Simulation summary

| compound | space group | case | functional | remark | result | experiment |
|---|---|---|---|---|---|---|
| TaNiSi (tantalum nickel silicide) | #62 | - | PBE | - | formation energy from the elements -0.69 eV per atom | - |
| MnNiAl$_4$ intermetallic | #139 | - | SevenNet-0 (machine-learned potential) | without LO-TO splitting | highest phonon wavenumber at q = 0 (without LO–TO splitting) 332 1/cm | - |
| Mg3Zn2O5 | R-3m | - | PBEsol+U | - | calculated E$_{gap}$ 3.31 eV | - |
| CuFeI$_4$ (copper iron iodide) | #8 | - | rev-vdW-DF2 | - | magnetic moment per atom 0.60 μ_B/atom | - |
| Ba3LaAs2 | Immm | - | PBEsol | - | ρ 5.790 g cm⁻³; avg. NN distance r$_{NN}$ 3.258 Å; lattice constant a 4.664 Å; c lattice constant 17.43 Å; mean bond length between the As site and its 9 nearest neighbours 3.391 Å | - |
| BiSbSeTe2 | Cm | -1% biaxial strain in the (001) plane | PBE+D3(BJ) | - | lattice constant a 19.72 Å; lattice parameter b 4.206 Å; c lattice constant 7.404 Å; ρ 7.249 g cm⁻³; avg. NN distance r$_{NN}$ 2.938 Å; shortest Se–neighbor distance in the first coordination shell 2.814 Å | - |
| Pb2BiNbO6 | P4/mmm | at 2 GPa | PBEsol | - | cell volume per atom 14.8 Å³ per atom | - |
| GeZnO$_2$ | #99 | - | LDA | - | conduction-band effective mass 1.06 m_e | - |
| Sc$_2$Ni$_2$Sn intermetallic | #127 | uniaxial strain ∥ [001]: +1.5%, transverse dimensions constant | PBE | - | near-Fermi-level density of states (DOS, window half-width ≈ 0.2 eV) 0.725 states/eV per atom; E(ε) − E(0) 1.464 meV atom⁻¹; uniaxial tensile stress (negative in compression) 1.917 GPa | - |
| Zr$_2$Al$_3$C$_4$ (zirconium aluminum carbide) | #194 | uniaxial strain ε = +2% along [11$\bar{2}$0] | MACE-MPA-0 (machine-learned potential) | - | cell volume per atom 12.2 Å³ per atom | - |
| zinc-blende MnN | - | +2% (110) biaxial strain, out-of-plane dimension fixed | PBEsol | - | average v$_F$ 1.360 10⁵ m/s; E(ε) − E(0) 13.48 meV atom⁻¹; direction-averaged in-plane stress σ$_{ip}$ (positive for tension) 11.36 GPa | - |
| Cd$_2$MnTe$_3$ (cadmium manganese telluride) | #8 | uniaxial strain ε = +1% along [010] | PBEsol | - | highest spin magnetic moment among all atomic sites 4.019 μB; E(ε) − E(0) 0.361 meV atom⁻¹; uniaxial tensile stress (negative in compression) 0.394 GPa | - |
| MnGa$_4$ intermetallic | #229 | - | PBEsol | - | lattice constant a 5.518 Å; ρ 6.597 g cm⁻³; avg. NN distance r$_{NN}$ 2.390 Å | a = 5.596 Å (cubic PtHg4 type, 300 K, powder X-ray diffraction) |
| Pb2FeNbO6 | P4/mmm | - | revPBE | not the ground state | near-Fermi-level density of states (DOS, window half-width ≈ 0.2 eV) 0.240 states/eV per atom; spin polarization around the Fermi energy -48.53 %; highest spin magnetic moment among all atomic sites 3.378 μB | PbFe0.5Nb0.5O3 (alloy, rhombohedral perovskite, R3): ordered moment 0.8 μB (polycrystal, for Fe, 77 K, neutron diffraction) |
| Ge$_2$C$_3$ | #166 | - | LDA | - | cell volume per atom 10.6 Å³ per atom | - |
| ZrHf3O8 | Cmmm | +3.6% shear strain between [001] and [100] | PBE | - | reciprocal of the direction-averaged inverse hole effective mass 2.122 m_e; E(ε) − E(0) 5.272 meV atom⁻¹; τ 3.655 GPa | - |
| Cd$_2$InN (cadmium indium nitride) | #63 | - | PBEsol | - | near-Fermi-level density of states (DOS, window half-width ≈ 0.2 eV) 0.265 states/eV per atom | - |
| SrSc2SnO6 | R32 | - | r2SCAN | - | reciprocal of the direction-averaged inverse hole effective mass 1.615 m_e | - |
| hexagonal Pd$_2$Ge | - | +4.5% (10$\bar{1}$0) biaxial strain, out-of-plane dimension fixed | PBEsol | - | avg. NN distance r$_{NN}$ 2.565 Å; shortest Ge–neighbor distance in the first coordination shell 2.510 Å; distance from germanium to the furthest atom in its first coordination sphere 2.886 Å | - |
| anatase-type ZrO$_2$ | #141 | - | HSE06@PBE | - | calculated E$_{gap}$ 5.89 eV | ZrO2 (phase not stated): band gap 5.6 eV |
| BiGaS$_3$ (bismuth gallium sulfide) | - | ultrathin sheet | TPSS | - | conduction band minimum below the vacuum level 4.17 eV | - |
| Zn$_2$Al$_2$O$_5$ (zinc aluminum oxide) | #194 | - | PBEsol | - | reciprocal of the direction-averaged inverse hole effective mass 1.129 m_e | - |
| KCuVN2 | P-4m2 | -1% uniaxial strain along [110] | PBE | - | near-Fermi-level density of states (DOS, window half-width ≈ 0.2 eV) 0.344 states/eV per atom; spin polarization around the Fermi energy 54.02 %; highest spin magnetic moment among all atomic sites 0.885 μB | - |
| WMo$_2$N$_3$ (tungsten molybdenum nitride) | #12 | C2/m ordering, 33% unlike pairs | optB88-vdW | doubtful: it includes the strain energy of another functional's geometry | formation energy from the elements -0.53 eV per atom | - |